{"formula": "Hf-Ru compound HfRu", "case": "(110) film, with a thickness of about 11 Å", "xc": "PBEsol+SOC", "mean density of states in a window of roughly ±0.2 eV centred on EF [states/eV per atom]": 0.594}
{"formula": "magnesium cadmium zinc oxide (MgCdZn2O4)", "sg": "Cm", "case": "(010) surface, 6.8-Å-thick slab", "xc": "DFT-PBE", "γ_surf [J/m²]": 0.85}
{"formula": "InTe", "sg": "P63/mmc", "case": "sheet, 3 layers", "xc": "r2SCAN+rVV10", "IP [eV]": 5.11}
{"formula": "ZrTiO4", "sg": "I-4m2", "case": "(100) surface, 5.9 Å film", "xc": "DFT-PBE", "IP [eV]": 6.63}
{"formula": "insoluble anhydrite (anhydrous calcium sulfate)", "case": "neutral Ca monovacancy, relative to the pure elements, supercell of 48 atoms", "xc": "DFT-r2SCAN", "energy of formation [eV]": 12.17}
{"formula": "delta-niobium(III) nitride", "xc": "RPBE", "mean density of states in a window of roughly ±0.4 eV centred on EF [states/eV per atom]": 0.504}
{"formula": "lithium iron phosphide (LiFeP)", "sg": "P4/nmm", "case": "neutral Fe monovacancy, relative to the pure elements, supercell of 24 atoms", "xc": "PET-OMat-S (machine-learned potential)", "energy of formation [eV]": 1.56}
{"formula": "ordered In0.5Ga0.5S", "sg": "R3m", "case": "sheet, 4 ML", "xc": "PBE+D4", "remark": "doubtful", "IP [eV]": 6.24}
{"formula": "InP", "case": "(110) film, about 8 Å thick, with Sb for the outermost P", "xc": "PW91", "IP [eV]": 4.33}
{"formula": "Zn2SnSiO6", "sg": "Cm", "xc": "DFT-PBE", "mean Sn–neighbor distance (6 nearest neighbors) [angstrom]": 2.077, "mean Si–neighbor distance (6 nearest neighbors) [angstrom]": 1.874}
{"formula": "3R-indium(II) selenide", "case": "sheet, 1-layer", "xc": "PBE+D3", "computed Eg^dir [eV]": 1.682, "observed": "bulk InSe (rhombohedral, R3m): smallest direct gap = 1.35 eV"}
{"formula": "Ta3Ge4Si2(001) surface", "sg": "C222", "case": "13.3-Å-thick slab", "xc": "DFT-PBE", "electron work function [eV]": 4.15}
{"formula": "La-Au compound LaAu2", "sg": "P6/mmm", "case": "(10-11) surface, 8.1-Å-thick slab", "xc": "DFT-r2SCAN", "electron work function [eV]": 3.25}
{"formula": "NbIrSi", "sg": "Pnma", "xc": "PW91", "mean density of states in a window of roughly ±0.4 eV centred on EF [states/eV per atom]": 0.393}
{"formula": "HfZrCN", "sg": "R3m", "case": "O substitutional on C, site fraction 1/7", "xc": "DFT (LDA)", "remark": "doubtful: it includes the strain energy of another functional's geometry", "substitution energy [eV]": -4.10}
{"formula": "GeTe (germanium(II) telluride)", "sg": "P4/nmm", "xc": "DFT-PBEsol", "formation energy [eV atom⁻¹]": -0.09, "observed": "GeTe (R3m): formation enthalpy = -33.4 kJ/mol (298 K)"}
{"formula": "gallium aluminum nitride (Ga5AlN6)", "sg": "Cm", "case": "neutral N monovacancy (site 1 of 6), periodic cell with 36 atoms", "xc": "DFT-PBEsol", "mean outward NN displacement Δr around the defect [angstrom]": -0.038, "displacement d_max of the most displaced host atom [angstrom]": 0.111}
{"formula": "ScAl2B5N8", "sg": "Cm", "xc": "DFT-r2SCAN", "ρ [g cm⁻³]": 3.477, "mean nearest-neighbor separation [angstrom]": 1.655, "lattice parameter a [angstrom]": 9.721, "lattice constant b [angstrom]": 5.660, "lattice constant c [angstrom]": 4.914, "β angle of the conventional unit cell [degrees]": 110.6}
{"formula": "V-Pt-Ni compound VPtNi", "sg": "C2/c", "case": "(001) surface, 4.3-Å-thick slab", "xc": "AM05", "electron work function [eV]": 4.88}
{"formula": "2H-WSSe", "case": "sheet, 1-layer", "xc": "PBE+D3(BJ)", "mean nearest-neighbor separation [angstrom]": 2.456, "vertical distance between the top and bottom atoms [angstrom]": 3.264, "lattice parameter a [angstrom]": 3.222}
{"formula": "Ga2NP", "sg": "R3m", "xc": "DFT (LDA)", "mean density of states in a window of roughly ±0.2 eV centred on EF [states/eV per atom]": 0.078}
{"formula": "TiO2 (titanium(IV) oxide)", "sg": "P3_221", "xc": "DFT-PBE", "average volume per atom [Å3/atom]": 20.0, "observed": "TiO2 (P42/mnm): volume = 10.40 Å³/atom (diffraction)"}
{"formula": "Si (elemental silicon)", "case": "(001) surface, film thickness: 9.5 Å, termination: H", "xc": "DFT-r2SCAN", "electron affinity χ [eV]": 3.73}
{"formula": "Be24HfMn", "sg": "C2/m", "xc": "DFT-r2SCAN", "mean density of states in a window of roughly ±0.4 eV centred on EF [states/eV per atom]": 0.182, "electron spin polarization in an energy window around EF [%]": -0.53, "maximum atom-resolved spin moment [μB]": 3.176}
{"formula": "Li2CuO2 (dilithium cuprate)", "sg": "Immm", "case": "(010) surface, 3.6-Å-thick slab", "xc": "DFT (LDA)", "electron affinity χ [eV]": 3.11}
{"formula": "zinc-blende SiGe", "sg": "F-43m", "case": "(110) surface, 7.8 Å film, hydrogen-capped", "xc": "DFT-PBE", "electron affinity χ [eV]": 3.34}
{"formula": "gallium aluminum arsenide (GaAl5As6)", "sg": "P3m1", "case": "neutral H in an interstitial position, periodic cell with 36 atoms", "xc": "DFT-PBE", "computed largest Eg near the Fermi energy [eV]": 1.337, "computed energy gap between occupied and unoccupied states [eV]": 0.000}
{"formula": "ordered Sn0.25Si0.625Ge0.125", "sg": "P3m1", "case": "In substitutional on Ge, site fraction 1/4", "xc": "DFT-PBE", "remark": "doubtful", "mean density of states in a window of roughly ±0.4 eV centred on EF [states/eV per atom]": 0.112}
{"formula": "wurtzite carborundum", "case": "Ge substitutional on C, site fraction 1/18", "xc": "DFT (LDA)", "lattice parameter a [angstrom]": 3.099, "lattice constant c [angstrom]": 5.096, "mean dopant–neighbour distance over the 4 closest atoms [angstrom]": 2.170, "relative change in volume per atom [%]": 4.478}
{"formula": "CsLiMoO4 (caesium lithium molybdate)", "sg": "F-43m", "case": "Co substitutional on Li, site fraction 1/4", "xc": "r2SCAN+rVV10", "remark": "doubtful", "computed largest Eg near the Fermi energy [eV]": 1.516, "observed": "undoped CsLiMoO4 (F-43m): optical gap = 4.2 eV (single crystal, optical absorption edge)"}
{"formula": "ZnWO4", "sg": "P2/c", "case": "(001) surface, 7.4 Å film", "xc": "PET-MAD-S 1.6 (machine-learned potential)", "γ_surf [J/m²]": 1.19}
{"formula": "Ru (elemental ruthenium)", "case": "(10-10) surface, 18.8-Å-thick slab", "xc": "RPBE", "mean density of states in a window of roughly ±0.2 eV centred on EF [states/eV per atom]": 1.113}